HSE06 hybrid DFT gives a neutral S vacancy defect (Vac_S) (5-fold site) in LiSbS2 (R-3, rhombohedral) (calculated in a cell of 48 atoms) a calculated largest eigenvalue gap in the neighborhood of the Fermi level of 1.256 eV and a calculated highest occupied to lowest unoccupied eigenvalue gap of 1.256 eV.

HISS gives substitutional In on the Ge site (In_Ge) in Ga2Ge2O7 (C2/m, monoclinic) (on 1 of 6 sublattice sites) (remark: doubtful) a calculated largest eigenvalue gap in the neighborhood of the Fermi level of 2.876 eV.

HSE06 hybrid DFT gives substitutional Be on the Mg site (Be_Mg) in magnesium acetylide (P42/mnm, tetragonal) (Be doping level: 6.25%) (remark: doubtful: the cell's symmetry or starting geometry may have kept it from a lower structure) a calculated largest eigenvalue gap in the neighborhood of the Fermi level of 3.733 eV and a calculated highest occupied to lowest unoccupied eigenvalue gap of 3.733 eV.

N12-SX predicts that a neutral O vacancy defect (Vac_O) (site 1 of 2) in MgIn2HfO6 (R3, rhombohedral) (calculated in a cell of 40 atoms) has a calculated largest eigenvalue gap in the neighborhood of the Fermi level of 3.138 eV and a calculated highest occupied to lowest unoccupied eigenvalue gap of 3.138 eV.

HISS gives kesterite-type Cu2ZnGeTe4 (remark: doubtful) a calculated largest eigenvalue gap in the neighborhood of the Fermi level of 1.036 eV.

SOGGA predicts that Mo substituting for Ta in CaTaNO2 (I4/mcm) (1 in 8) (remark: doubtful) has a calculated largest eigenvalue gap in the neighborhood of the Fermi level of 0.308 eV. Measurements on undoped CaTaNO2 (orthorhombic perovskite, Pnma) find a band gap of 2.4 eV (powder, diffuse reflectance).

HSE06+SOC predicts that In4AlSb5 (I-4, tetragonal) has a calculated largest eigenvalue gap in the neighborhood of the Fermi level of 0.478 eV and a calculated highest occupied to lowest unoccupied eigenvalue gap of 0.478 eV.

HSE06 hybrid DFT predicts that Cd10SSe5Te4 (P1, triclinic) has a calculated largest eigenvalue gap in the neighborhood of the Fermi level of 0.962 eV and a calculated highest occupied to lowest unoccupied eigenvalue gap of 0.962 eV.

DD-r2SCANH gives Pb substituting for Sn in Na3Sn2F6Cl (R-3c) (1 in 4) a calculated largest eigenvalue gap in the neighborhood of the Fermi level of 5.498 eV and a calculated highest occupied to lowest unoccupied eigenvalue gap of 5.498 eV. In experiments on undoped Na3Sn2F6Cl (R-3c), the optical gap is 3.88 eV (UV-vis-NIR diffuse reflectance edge).

r2SCAN+rVV10 predicts that Ga4Al3P3As4 (R3m) has a calculated largest eigenvalue gap in the neighborhood of the Fermi level of 1.569 eV and a calculated highest occupied to lowest unoccupied eigenvalue gap of 1.569 eV.

HSE06 hybrid DFT predicts that In4P2AsSb (Pmm2) has a calculated largest eigenvalue gap in the neighborhood of the Fermi level of 0.376 eV and a calculated highest occupied to lowest unoccupied eigenvalue gap of 0.376 eV.

B3PW91 predicts that substitutional Ga on the Co site (Ga_Co) in CoPtF6 (R-3, rhombohedral) (on 1 of 4 sublattice sites) (remark: doubtful: the moment doesn't fit the electron count, so bands are partly filled on this k-mesh) has a calculated largest eigenvalue gap in the neighborhood of the Fermi level of 1.436 eV, a calculated highest occupied to lowest unoccupied eigenvalue gap of 0.000 eV, a net spin magnetization integrated over the cell of 9 μ_B and a largest single-site spin moment (m_max) of 2.755 μ_B.

HSE06 hybrid DFT gives substitutional P on the Se site (P_Se) in CuIn5S4Se4 (P-42m, tetragonal) (on 1 of 8 sublattice sites) a calculated largest eigenvalue gap in the neighborhood of the Fermi level of 1.449 eV and a calculated highest occupied to lowest unoccupied eigenvalue gap of 0.000 eV. When CuIn5S4Se4 (phase not stated) is measured, the band gap is 1.3 eV (film, spray-pyrolysed).

HSE06 hybrid DFT gives substitutional P on the S site (P_S) (site 2 of 4) in Mg2Cd3S4Se (Imm2, orthorhombic) (on 1 of 20 sublattice sites) a calculated largest eigenvalue gap in the neighborhood of the Fermi level of 1.495 eV, a calculated highest occupied to lowest unoccupied eigenvalue gap of 0.976 eV, a net spin magnetization integrated over the cell of 1 μ_B and a largest single-site spin moment (m_max) of 0.439 μ_B.

HSE06 hybrid DFT predicts that a neutral O interstitial (O_i) in alpha-UH2O4 (calculated in a cell of 56 atoms) has a calculated largest eigenvalue gap in the neighborhood of the Fermi level of 3.675 eV and a calculated highest occupied to lowest unoccupied eigenvalue gap of 3.675 eV.

HSE06 hybrid DFT gives a neutral O vacancy (site 1 of 5) in Li2UMo2O10 (P-1) (30-atom cell) a calculated largest eigenvalue gap in the neighborhood of the Fermi level of 2.481 eV and a calculated highest occupied to lowest unoccupied eigenvalue gap of 2.206 eV.

HSE06 hybrid DFT predicts that substitutional Te on the Se site (Te_Se) (5-fold site) in CaY2Se4 (P2/m, monoclinic) (on 1 of 16 sublattice sites) has a calculated largest eigenvalue gap in the neighborhood of the Fermi level of 1.966 eV and a calculated highest occupied to lowest unoccupied eigenvalue gap of 1.966 eV.

rVV10 predicts that S substituting for I in AuI (Cmme) (1 in 16) (remark: doubtful: the moment doesn't fit the electron count, so bands are partly filled on this k-mesh) has a calculated largest eigenvalue gap in the neighborhood of the Fermi level of 0.886 eV and a calculated highest occupied to lowest unoccupied eigenvalue gap of 0.000 eV.

r2SCAN meta-GGA gives SrUSe2O8 (P-1, triclinic) a calculated largest eigenvalue gap in the neighborhood of the Fermi level of 2.232 eV and a calculated highest occupied to lowest unoccupied eigenvalue gap of 2.232 eV.

HSE06 hybrid DFT gives a neutral Sr vacancy defect (Vac_Sr) (site 2 of 2) in Sr5Cu2O8 (I4/mmm, tetragonal) (calculated in a cell of 45 atoms) a calculated largest eigenvalue gap in the neighborhood of the Fermi level of 1.278 eV, a calculated highest occupied to lowest unoccupied eigenvalue gap of 0.411 eV, a net spin magnetization integrated over the cell of 2 μ_B and a largest single-site spin moment (m_max) of 0.370 μ_B.

HSE06 hybrid DFT gives a neutral O vacancy defect (Vac_O) (next to 3 Al and 1 Li) in inverse spinel LiAl5O8 (calculated in a cell of 56 atoms) a calculated largest eigenvalue gap in the neighborhood of the Fermi level of 4.917 eV and a calculated highest occupied to lowest unoccupied eigenvalue gap of 4.917 eV.

HSE06 hybrid DFT gives ScIn5CN5 (P1) (far pair) a calculated largest eigenvalue gap in the neighborhood of the Fermi level of 0.291 eV, a calculated highest occupied to lowest unoccupied eigenvalue gap of 0.000 eV, a net spin magnetization integrated over the cell of 2 μ_B and a largest single-site spin moment (m_max) of 0.602 μ_B.

r2SCAN+D3(BJ) gives Ca3SiO (Imma, orthorhombic) a calculated largest eigenvalue gap in the neighborhood of the Fermi level of 0.301 eV and a calculated highest occupied to lowest unoccupied eigenvalue gap of 0.301 eV. When it is measured, the band gap is 0.87 eV (powder, diffuse reflectance).

DFT (PBEsol) predicts that substitutional Sn on the Sc site (Sn_Sc) in Ra2ScCuO4 (P4/mmm, tetragonal) (on 1 of 4 sublattice sites) (remark: doubtful: the moment doesn't fit the electron count, so bands are partly filled on this k-mesh) has a calculated largest eigenvalue gap in the neighborhood of the Fermi level of 1.941 eV and a calculated highest occupied to lowest unoccupied eigenvalue gap of 0.000 eV.

HSE06 hybrid DFT predicts that KFeAgF6 (C2, monoclinic) (remark: doubtful: two programs disagree under PBEsol) has a calculated largest eigenvalue gap in the neighborhood of the Fermi level of 2.975 eV.

GW (G0W0 from r2SCAN) gives substitutional S on the F site (S_F) in sodium hexafluorotitanate (P-31m, trigonal) (on 1 of 18 sublattice sites) a calculated largest eigenvalue gap in the neighborhood of the Fermi level of 3.950 eV and a calculated highest occupied to lowest unoccupied eigenvalue gap of 3.950 eV.

HSE06 hybrid DFT gives In substituting for Cd in MgCdSe2 (Pmc21) (1 in 8) a calculated largest eigenvalue gap in the neighborhood of the Fermi level of 2.149 eV and a calculated highest occupied to lowest unoccupied eigenvalue gap of 0.000 eV.

r2SCAN meta-GGA gives substitutional H on the O site (H_O) (4-fold site) in pyrochlore-type indium disilicate (on 1 of 28 sublattice sites) a calculated largest eigenvalue gap in the neighborhood of the Fermi level of 2.886 eV and a calculated highest occupied to lowest unoccupied eigenvalue gap of 0.000 eV.

HSE06+D3(BJ) gives substitutional In on the Sn site (In_Sn) (next to 6 S) in Sn5S6Se4 (Cm, monoclinic) (on 1 of 10 sublattice sites) a calculated largest eigenvalue gap in the neighborhood of the Fermi level of 1.325 eV and a calculated highest occupied to lowest unoccupied eigenvalue gap of 0.000 eV. When undoped SnS1.2Se0.8 (alloy, P-3m1) is measured, the optical gap is 1.71 eV (300 K, piezoreflectance).

WC predicts that Ga2S2Te (I41md, tetragonal) has a calculated largest eigenvalue gap in the neighborhood of the Fermi level of 2.034 eV and a calculated highest occupied to lowest unoccupied eigenvalue gap of 2.034 eV.

HSE06 hybrid DFT gives Na2NiVF7 (Imma, orthorhombic) (remark: not the ground state; doubtful) a calculated largest eigenvalue gap in the neighborhood of the Fermi level of 3.459 eV.

HSE06 hybrid DFT gives substitutional Bi on the S site (Bi_S) in cesium hydrosulfide (I4/m, tetragonal) (on 1 of 8 sublattice sites) (remark: doubtful: the k-mesh, or the interpolation on it, may be too coarse) a calculated largest eigenvalue gap in the neighborhood of the Fermi level of 2.219 eV and a calculated highest occupied to lowest unoccupied eigenvalue gap of 0.000 eV.